Simulation summary

compound  symmetry  system  method  V/N [Å^3/atom]  expt.
Ca3ZrCAs2  P-6m2  -  DFT-PBE  25  -
α-strontium disilicide  -  -  PET-OMat-S (machine-learned potential)  24  volume 23.04 Å³/atom (diffraction)
ScGaAs2O8  P-4  -  revPBE  20  -
HfZr2Nb2N5  I4mm  P = 5 GPa  DFT-PBEsol  11  -
Mg2ZnO3  C2/m  -3% biaxial strain in the (001) plane  DFT-PBEsol  9  -
Ga2Al3P5  I-4m2  P = 3 GPa  PET-MAD-S 1.6 (machine-learned potential)  20  -
TaNb2VO10  P-4  (001)-plane biaxial strain: -1.2%  DFT-PBEsol  13  -
La3YO6  P3m1  (0001)-plane biaxial strain: +1%  PET-MAD-S 1.6 (machine-learned potential)  16  -
In2Ga2SeTe3  Fmm2  at 6 GPa  DFT-PBE  25  -
VNbO4  Cmmm  uniaxially strained by +2% along [010]  DFT-PBE  11  -
Ga2AlN3  Immm  uniaxially strained by -3% along [100]  DFT-PBEsol  9  -
MnFeOS  R3m  -  PET-OMat-S (machine-learned potential)  14  -